First-principles data

WC gives AgAlS2 [P3m1] (-3% biaxial strain in the (0001) plane) an average volume per atom of 17.2 A^3/atom. In the lab, unstrained AgAlS2 (P3m1) shows a volume of 18.14 Å³/atom (diffraction).
PBEsol+D3(BJ) predicts that Te [P3121] (+1% uniaxial strain along [0001]) (remark: doubtful: it relaxed to a cell whose proportions differ from the given one's by over 8%) has an average volume per atom of 30.9 A^3/atom. Experimentally, unstrained Te (P3121) has a volume of 33.99 Å³/atom (diffraction).
PET-OMat-S (machine-learned potential) predicts that Ba3Sb2O8 [R-3m] (-1.2% biaxial strain in the (0001) plane) has an average volume per atom of 18.0 A^3/atom.
BEEF-vdW predicts that NiAgCu3Al2 [Cm] (remark: doubtful: it relaxed to a cell whose proportions differ from the given one's by over 8%) has an average volume per atom of 13.6 A^3/atom.
r2SCAN predicts that SrSc2TiO6 [P-3m1] has an average volume per atom of 13.0 A^3/atom.
HSE06 gives YAl [Cmcm] (remark: doubtful: it relaxed to a cell whose proportions differ from the given one's by over 8%) an average volume per atom of 25.0 A^3/atom.
WC predicts that LiCaAs [P63/mmc] has an average volume per atom of 20.4 A^3/atom.
PBEsol predicts that Si6SnC2Ge3 [Fmm2] has an average volume per atom of 18.5 A^3/atom.
r2SCAN-L predicts that VSe [P63/mmc] (-1% uniaxial strain along [0001]) (remark: not the ground state) has an average volume per atom of 18.8 A^3/atom. In experiments on unstrained VSe (P63/mmc), the volume is 16.59 Å³/atom (diffraction).
r2SCAN+SOC predicts that TaHfMo2P4 [Pmm2] has an average volume per atom of 15.6 A^3/atom.
PBEsol predicts that Rb3AuC4N4 [R3c] has an average volume per atom of 22.1 A^3/atom.
LDA predicts that SrAuAs [P63/mmc] has an average volume per atom of 23.4 A^3/atom.